Calculated properties

Within PET-OMat-S (machine-learned potential), Ga8P7As (space group F-43m) (+1.5% biaxial strain in the (111) plane) is found to have a strain energy of 4.954 meV per atom and a ⟨σ_∥⟩ (tension positive) of 2.433 GPa.
Within WC, tetragonal Fe₂MnNi₈Pt (space group P4mm) (remark: doubtful: it includes the strain energy of another functional's geometry) is found to have a ΔH_f of -0.10 eV/atom.
Within HSE03, hexagonal Cl₆LaY (space group P6̄) (+1% isotropic strain within the (0001) plane) is found to have a theoretical direct gap E_g,dir of 5.231 eV.
tetragonal Cl₅CsPb₂ (pressure: 1 GPa) was studied in PBEsol, where its lattice constant a equals 7.948 Å, its c equals 14.18 Å, its ρ equals 5.374 g/cc, its ⟨d_NN⟩ equals 2.886 Å, its shortest Pb nearest-neighbour distance equals 2.773 Å and its d_max from Pb to its first coordination shell equals 3.097 Å. When Cl5CsPb2 (I4/mcm) at ambient pressure is measured, a = 8.107, c = 14.698 Å (223 K, diffraction).
rhombohedral GeMg₂O₆Ti (space group R3) (+1.6% biaxial (0001) strain at constant perpendicular cell length) was studied in PBE, where its strain energy equals 6.643 meV per atom and its ⟨σ_∥⟩ (tension positive) equals 6.698 GPa.
cubic ruthenium (space group Fm3̄m) was studied in MACE-MPA-0 (machine-learned potential), where its K_0 equals 322 GPa. Measurements on Ru (hcp, P63/mmc) find a bulk modulus of 323.4 GPa (powder, 300 K, XRD compression curve to 151 GPa).
A sheet of GaS was studied in MS2, where its electron affinity (EA) equals 3.77 eV.
Within r²SCAN, SnC (space group Fm-3m) (remark: doubtful: it includes the strain energy of another functional's geometry) is found to have a ΔH_f of 1.22 eV/atom.
trigonal titanium dioxide (space group P3₂21) was studied in PET-MAD-S 1.6 (machine-learned potential), where its Debye characteristic temperature from elastic data equals 324.3 K. Experimentally, TiO2 (rutile, P42/mnm) has a Debye temperature of 758 K.
Within optB88-vdW, orthorhombic AlGaPSb (space group Pmm2) (in the unit cell of GaAlAsSb) (remark: without LO-TO splitting) is found to have a highest phonon wavenumber at q = 0 (without LO–TO splitting) of 342 cm-1.
Within PBE+D3(BJ), B2 AuCd (space group Pm-3m) is found to have a theoretical energy gap of 0.00 eV.
trigonal GST was studied in optB88-vdW, where its harmonic average of the effective mass of holes over crystal directions equals 0.085 m_e.
Cu2GaAlO4 (space group P-3m1) (+2% biaxial strain in the (0001) plane) was studied in PBE, where its strain energy equals 7.561 meV per atom and its ⟨σ_∥⟩ (tension positive) equals 5.358 GPa.
hexagonal AlO₆ScY₂ (space group P6̄m2) was studied in PBE, where its ΔH_f equals -3.39 eV/atom.
Within PET-OMat-S (machine-learned potential), trigonal S₄Se₂Sn₂Ta (space group P3̄m1) (remark: doubtful: it includes the strain energy of another functional's geometry) is found to have a ΔH_f of -0.50 eV/atom.
orthorhombic ordered Si₀.₅Ge₀.₅ (space group Ama2) (-0.8% axial strain in the [100] direction) was studied in GFN1-xTB (tight binding) (remark: doubtful: the gap is so narrow that the bands may be crossed or inverted), where its theoretical energy gap equals 0.12 eV. Measurements on Si0.5Ge0.5 (alloy, amorphous) find an optical gap of 1.43 eV (film, hydrogenated a-Si,Ge:H, about 50 at.% Ge, magnetron sputtered, Tauc plot).
Within PBEsol, orthorhombic Cu₃Pt (space group Imm2) is found to have a density of states within about 0.2 eV of the Fermi energy of 0.404 states/eV per atom, an average electron speed at the Fermi level of 6.214 10⁵ m/s, a Drude plasma energy ħω_p averaged over directions of 6.272 eV and a direction-averaged ρλ of 8.911 10⁻¹⁶ Ω m².
Within PBE, tetragonal CoFe₃Nd₂Si₄ (space group P4̄m2) is found to have a lattice constant a of 3.997 Å and a c of 9.806 Å.
Within PBE, tetragonal ordered Sc₀.₅Ga₀.₅N (space group P4/mmm) is found to have a ΔH_f of -1.08 eV/atom.
Within rSCAN, Ba3SrTa2O9 (space group P63/mmc) (remark: doubtful) is found to have an electron effective mass m* of 1.41 m_e.
orthorhombic O₄TaV (space group Cmmm) (+1.6% isotropic strain within the (001) plane) was studied in r²SCAN (remark: doubtful: it includes the strain energy of another functional's geometry), where its strain energy equals 12.39 meV per atom.
orthorhombic Cd₂Mg₂SeTe₃ (space group Amm2) (+2% strain along [001], no Poisson relaxation) was studied in HSE06, where its theoretical energy gap equals 1.86 eV.
Within PBE, tetragonal GaInO₃ (space group I4/mcm) (pressure: 3 GPa) is found to have a volume of 11.0 Å3/atom. Measurements on GaInO3 (P63/mmc) at ambient pressure find a volume of 11.42 Å³/atom (diffraction).
orthorhombic O₆PbSrZr₂ (space group Pmm2) was studied in PBE, where its volume equals 14.8 Å3/atom.
trigonal zirconium ditelluride (space group P3̄m1) was studied in LDA, where its density of states within about 0.2 eV of the Fermi energy equals 0.336 states/eV per atom and its average electron speed at the Fermi level equals 5.544 10⁵ m/s.
CuSn4 (space group Ccce) was studied in r²SCAN (remark: doubtful), where its density of states within about 0.2 eV of the Fermi energy equals 0.401 states/eV per atom.
Bi2Te2Se (space group R3m) (+1.6% uniaxial strain along [1-100]) was studied in GLLB-SC, where its harmonic average of the effective mass of holes over crystal directions equals 0.119 m_e.
Within vdW-DF2, trigonal Cd₃SeTe₂ (space group P3m1) is found to have a volume of 37.6 Å3/atom.
Within PET-OMat-S (machine-learned potential), orthorhombic AlPbPt (space group Imma) is found to have a lowest zone-centre optic mode frequency (negative when imaginary) of -48.17 cm-1.
Fe2RuNi (space group R-3m) (on the lattice of Fe2CoNi) was studied in PBEsol (remark: doubtful), where its magnetization M equals 0.93 μB/atom.
Within GFN1-xTB (tight binding), GeSi4C4Sn (space group P3m1) (at 6 GPa) is found to have a volume of 12.6 Å3/atom.
Within MACE-MPA-0 (machine-learned potential), orthorhombic N₃NbVZr (space group Fmm2) is found to have a K_0 of 275 GPa.